Calculations on Cd3SSe2 (P3m1) with LDA (VWN) yield a calculated VBM–CBM gap of 0.39 eV.
With PBE+D3(BJ), we obtain for PbGeCS (P3m1) ((0001) in-plane biaxial strain of -1.5%, no out-of-plane cell relaxation) (remark: doubtful) a density of states within about 0.2 eV of the Fermi energy of 0.141 states/eV per atom.
With PBE+D3(BJ)+SOC, we obtain for potassium sodium selenide (KNaSe) (F-43m) a formation energy per atom of -1.14 eV per atom.
With rev-vdW-DF2, we obtain for hafnium titanium silicide (HfTi7Si8) (Pm) (-1.5% equibiaxial strain in (001)) a density of states within about 0.4 eV of the Fermi energy of 0.397 states/eV per atom.
With PBE, we obtain for HgZnSe2 (P63mc) (on the lattice of HgZnS2) (remark: doubtful: the gap is so narrow that the bands may be crossed or inverted) a calculated VBM–CBM gap of 0.08 eV.
Calculations on iridarsenite (IrAs2) (P21/c) with PBEsol yield a formation energy per atom of -0.50 eV per atom.
With PBE, we obtain for lanthanum palladium silicide (LaPd2Si2) (I4/mmm) a min. optical phonon freq. at Γ (imag. as negative) of 98.65 cm⁻¹.
With PET-OMat-S (machine-learned potential), we obtain for Ta6CN2 (C2/m) a B0 of 252 GPa.
Calculations on ScSi2TaO8 (I-4m2) with MACE-MPA-0 (machine-learned potential) yield a B0 of 206 GPa.
With PBE, we obtain for α-cristobalite SiO2 (P41212) a volume per atom of 15.4 Å³/atom. In experiments on it, the volume is 14.36 Å³/atom (301 K, diffraction).
With PBEsol, we obtain for indium gallium aluminum sulfide (In2GaAlS6) (R3) (R3 ordering, 88% unlike pairs) a hole effective mass mh* harmonically averaged over directions of 0.639 m_0 and a relative energy vs. the R3 ordering with 25% heteroatomic pairs of 17.48 meV/atom.
With PBE+D3(BJ), we obtain for TaSSe (P3m1) a density of 8.175 g/cc, an avg. NN distance rNN of 2.520 Å, a unit-cell edge length a of 3.360 Å, a unit-cell edge length c of 24.26 Å and a ⟨dNN⟩ (Ta site, 6-fold coordination) of 2.532 Å.
With LDA, we obtain for magnesium zinc oxide (MgZnO2) (Cm) (+1% equibiaxial strain in (010)) a volume per atom of 11.7 Å³/atom.
Calculations on magnesium niobium chromium oxide (Mg2Nb2CrO8) (C2/c) with PBE+U yield a unit-cell edge length a of 19.44 Å, a b-axis length of 6.073 Å, a unit-cell edge length c of 5.200 Å and an angle between the a and c axes of the conventional cell of 90.70 degrees.
Calculations on zirconium molybdenum telluride (ZrMoTe4) (P-6m2) with r2SCAN+rVV10 yield a density of states within about 0.2 eV of the Fermi energy of 0.211 states/eV per atom.
Calculations on Cd3STe2 (Cm) (P = 0.5 GPa) with optB88-vdW yield a volume per atom of 32.4 Å³/atom.
Calculations on SnSi3O8 (Fmm2) with PBE yield a CBM effective mass of 0.87 m_0.
Calculations on Ba2SrTeO6 (R-3) with PBEsol yield a CBM effective mass of 0.47 m_0.
Calculations on TaNbCN (Pmm2) ((010) in-plane biaxial strain of +2.4%, no out-of-plane cell relaxation) with PET-OMat-S (machine-learned potential) yield a strain energy Es of 29.93 meV/atom and a mean in-plane stress (negative in compression) of 16.68 GPa.
With WC, we obtain for barium titanium lead oxide (Ba2TiPbO6) (Fm-3m) a B0 of 150 GPa.
With PBEsol, we obtain for PdNiIn3 (P3m1) (-1.5% uniaxial strain along [0001]) a volume per atom of 18.4 Å³/atom.
With PBEsol, we obtain for TaNbW2 (P2/m) (-2% uniaxial strain along [100]) a density of states within about 0.2 eV of the Fermi energy of 0.668 states/eV per atom, a strain energy Es of 4.591 meV/atom and a uniaxial stress σ (positive in tension) of -4.642 GPa.
Calculations on Al4P3As (P-4m2) with PBE yield a volume per atom of 21.5 Å³/atom.
Calculations on GeSi5N8 (I-4) (-0.8% equibiaxial strain in (001)) with HSE06@PBE yield a calculated Eg^dir of 5.270 eV.
With Stillinger-Weber (force field), we obtain for a sheet of WMoS4 (+0.75% biaxial strain in its plane) (remark: without LO-TO splitting) a highest Γ-point phonon frequency of 498 cm⁻¹.
Calculations on SnGeTi2O8 (Pmmm) (uniaxially strained by +0.8% along [001]) with HSE06 (remark: doubtful: it includes the strain energy of another functional's geometry) yield a strain energy Es of 1.625 meV/atom.
With MACE-MPA-0 (machine-learned potential), we obtain for NdMn2Si2 (I4/mmm) (+2.25% uniaxial strain along [110]) a volume per atom of 17.0 Å³/atom. As measured, unstrained NdMn2Si2 (I4/mmm) has a volume of 16.98 Å³/atom (diffraction).
Calculations on KNaH2S2 (Pm) ((001) in-plane biaxial strain of -1.5%, no out-of-plane cell relaxation) with PBE (remark: without LO-TO splitting) yield a highest Γ-point phonon frequency of 2570 cm⁻¹.
Calculations on molybdenum iron germanide (Mo3Fe3Ge2) (Pmmm) (uniaxially strained by -1.5% along [100]) with PBE yield a longest center-to-vertex distance in the Mo coordination polyhedron of 2.938 Å and an average transverse strain of 0.643 %.
Calculations on indium arsenide (InAs) with LDA yield a B0 of 59 GPa. Experimentally, it has a bulk modulus of 58 GPa (300 K).
Calculations on gadolinium tungsten vanadium oxide (GdWVO6) (P-31c) with PBE+U yield a unit-cell edge length a of 5.239 Å and a unit-cell edge length c of 9.960 Å.
With rev-vdW-DF2, we obtain for Ge3Cl8 (P2_1/c) (uniaxially strained by +1.6% along [010]) a volume per atom of 24.6 Å³/atom.